DFT results

Task: estimate the PBEsol result for Ti<sub>3</sub>Pt<sub>5</sub> (space group P2/m, no. 10).
Answer: density of states within about 0.4 eV of the Fermi level 0.907 states/eV per atom and largest spin moment on one atom 0.393 μB

Task: estimate the r²SCAN result for CsKAl<sub>2</sub>Pb<sub>2</sub> (space group P4mm, no. 99) (on the lattice of CsKIn2Pb2).
Answer: density of states within about 0.2 eV of the Fermi level 0.330 states/eV per atom

Task: estimate the EAM (force field) result for ε-cobalt metal (space group P4<sub>1</sub>32, no. 213) (-3% biaxial strain in the (110) plane).
Answer: energy relative to the unstrained cell 16.84 meV/atom and mean in-plane stress, positive in tension -8.002 GPa

Q: What does rVV10 give for C<sub>2</sub>H<sub>9</sub>N<sub>11</sub>O<sub>8</sub> (space group C2/c, no. 15) (at 0.5 GPa)?
A: The volume is 9 Å³/atom.
As measured, C2H9N11O8 (C2/c) at ambient pressure has a volume of 9.46 Å³/atom (298 K, diffraction).

Task: estimate the PBEsol result for MgLaNi2Sb2 (space group P-3m1).
Answer: volume 20 Å³/atom

Q: What does PBEsol give for MnPd5As (space group P4/mmm) (spins 120° spiral)?
A: The magnetic moment is 0.0 μB/atom.

Q: What does rVV10 give for C<sub>8</sub>H<sub>4</sub>N<sub>2</sub>S<sub>2</sub> (space group P2<sub>1</sub>/c, no. 14) (at 6 GPa)?
A: The volume is 9 Å³/atom.
Experimentally, C8H4N2S2 (P21/c) at ambient pressure has a volume of 11.69 Å³/atom (153 K, diffraction).

Task: estimate the HSE06 result for LaCr<sub>2</sub>Si<sub>2</sub> (space group I4/mmm, no. 139) (remark: not the ground state).
Answer: density of states within about 0.2 eV of the Fermi level 0.276 states/eV per atom and largest spin moment on one atom 3.166 μB

Q: What does LAK give for LiTaPtZn (space group F-43m, no. 216)?
A: The volume is 15 Å³/atom.

Task: estimate the LDA result for PtNi<sub>7</sub> (space group P-6m2, no. 187).
Answer: bulk modulus 256 GPa

Task: estimate the r²SCAN result for Ba4AsTe2I (space group I4/mmm) (on the lattice of Ba4SbTe2I).
Answer: mean distance to the nearest neighbour 3.413 Å and mean distance from the As site to its 6 nearest neighbours 3.422 Å

Task: estimate the HSE06 result for MgZn3STe3 (space group Amm2) (-2% uniaxial strain along [100]).
Answer: electron effective mass 0.16 m_e